1. GaMnGe (space group P4/nmm), under biaxial strain of -2% in the (001) plane: DFT (PBEsol) volume 14 Å³/atom
2. La$_3$Te$_4$ (space group I-43d), +1% [110] uniaxial strain: DFT (PBEsol) volume 31 Å³/atom; vs measured: unstrained La3Te4 (I-43d): volume 31.88 Å³/atom (diffraction)
3. ordered Hf$_{0.75}$Zr$_{0.25}$PdGe (space group Cm): DFT (r2SCAN) volume 18 Å³/atom
4. Ru$_5$Ir (space group Cmmm), under 6 GPa: MACE-MPA-0 (machine-learned potential) volume 14 Å³/atom